Bi₂OSeTe (R3m) was studied in GGA-PBE (remark: doubtful: it includes the strain energy of another functional's geometry), where its E_form equals -0.45 eV atom⁻¹.
epsilon-Ag3Sn (Pmmn) was studied in MS2 (remark: doubtful: it includes the strain energy of another functional's geometry), where its E_form equals -0.08 eV atom⁻¹. As measured, it has a formation enthalpy of -18.76 kJ/mol (298.15 K, solid-state EMF at 327-427 K).
Ga₄Al₄N₅P₃ (Pm) was studied in PET-OMat-S (machine-learned potential), where its E_form equals -0.57 eV atom⁻¹.
Within SevenNet-l3i5 (machine-learned potential), Pb₂ZrTiO₆ (P4/mmm) (initial space group P4/mmm) is found to have an E_form of -2.32 eV atom⁻¹.
Sb₃Ga₃P₂As₄ (Cm) was studied in GGA-PBE (remark: doubtful: it includes the strain energy of another functional's geometry), where its E_form equals -0.07 eV atom⁻¹.
Ni₂TlS₂ (I4/mmm) was studied in GGA-PBE, where its E_form equals -0.33 eV atom⁻¹.
Within GGA-PBEsol, Cs3MgCl5 (I4/mcm) is found to have an E_form of -2.01 eV atom⁻¹.
Within GGA-PBE, AgCo (R3̄m) is found to have an E_form of 0.43 eV atom⁻¹.
Mn₃IrN (P4̄m2) was studied in r²SCAN (remark: doubtful: it includes the strain energy of another functional's geometry), where its E_form equals -0.51 eV atom⁻¹.
HfW₅N₆ (P3̄1m) was studied in MACE-MPA-0 (machine-learned potential), where its E_form equals -0.39 eV atom⁻¹.
Sc3Co2Ga2P4 (P-3m1) was studied in GGA-PBE, where its E_form equals -0.82 eV atom⁻¹.
Eu₂Cd₂SiP (Pmmn) was studied in PBE+U, where its E_form equals -0.43 eV atom⁻¹.
SbGaSe₂Te (R3m) was studied in r²SCAN+D3(BJ)-ATM, where its E_form equals -0.31 eV atom⁻¹.
Within GGA-PBE, Zn₂ZrSiO₆ (R3) (remark: doubtful: it includes the strain energy of another functional's geometry) is found to have an E_form of -2.27 eV atom⁻¹.
Be₄TeSe₃ (P4̄3m) was studied in r²SCAN, where its E_form equals -0.79 eV atom⁻¹.
Within GGA-PBE, K3PtO2 (P42/mnm) is found to have an E_form of -0.97 eV atom⁻¹.
Hf₂Mo₃N₅ (R3̄m) was studied in MACE-MPA-0 (machine-learned potential), where its E_form equals -0.86 eV atom⁻¹.
Within GGA-PBEsol, Sr₂RuSnO₆ (C2/m) is found to have an E_form of -2.08 eV atom⁻¹.
Sc₂Ru₃Cu₃C₂ (P4̄m2) was studied in PET-OMat-S (machine-learned potential), where its E_form equals -0.09 eV atom⁻¹.
Within PET-MAD-S 1.6 (machine-learned potential), TlAlBi₂ (P4/mmm) is found to have an E_form of 0.17 eV atom⁻¹.
HfNb2N3 (C2/m) was studied in r²SCAN, where its E_form equals -1.49 eV atom⁻¹.
Within DFT-LDA, In4Se3S (P3m1) is found to have an E_form of -0.50 eV atom⁻¹.
WMoSTe₃ (P3m1) was studied in rev-vdW-DF2, where its E_form equals -0.33 eV atom⁻¹.
YTaO₄ (P2₁) was studied in SevenNet-0+D3(BJ) (machine-learned potential), where its E_form equals -3.27 eV atom⁻¹. When YTaO4 (M' monoclinic, P2/c) is measured, the formation enthalpy is -2067 kJ/mol (powder, 298 K, oxide melt solution calorimetry with literature oxide enthalpies).
Within GGA-PBEsol, BiInH₆ (Fm3̄m) is found to have an E_form of 0.38 eV atom⁻¹.
K₃Ni₂Nb₃O₁₂ (P31m) was studied in PBE+U, where its E_form equals -2.21 eV atom⁻¹.
Within GGA-PBE, TaO₂Br (P4/mmm) is found to have an E_form of -2.10 eV atom⁻¹.
Ti2CH (R-3m) was studied in GGA-PBEsol, where its E_form equals -0.78 eV atom⁻¹.
Within PET-OMAD-S+D3(BJ) (machine-learned potential), Bi₂Te₂ClI (P3m1) is found to have an E_form of -0.56 eV atom⁻¹.
Na2SnHfO4 (Cm) was studied in rev-vdW-DF2, where its E_form equals -2.10 eV atom⁻¹.
LuScO₃ (P3m1) was studied in GGA-PBE, where its E_form equals -3.42 eV atom⁻¹.
Within GGA-PBE, Sr₂ZrSnO₆ (Fm3̄m) (remark: doubtful: it includes the strain energy of another functional's geometry) is found to have an E_form of -2.67 eV atom⁻¹.